Calculated properties

PdF3 (space group R-3c) (+2.4% biaxial strain in the (10-10) plane) was studied in PET-OMat-S (machine-learned potential), where its atomic volume equals 14.2 Å3/atom. As measured, unstrained PdF3 (R-3c) has a volume of 12.78 Å³/atom (diffraction).
Within PET-OMat-S (machine-learned potential), CoNiFe6 (space group Cmmm) (remark: without LO-TO splitting) is found to have a highest optical phonon frequency at Γ of 299 cm-1.
Pb2ScBiO6 (space group R-3) (+1.5% uniaxial strain along [0001]) was studied in r²SCAN, where its conduction-band effective mass equals 0.56 m_e.
Within HSE06, Cu4In3Bi (space group C2/m) (remark: doubtful: it includes the strain energy of another functional's geometry) is found to have a configurational energy (Pmm2 ordering taken as zero) of 3.872 meV atom⁻¹.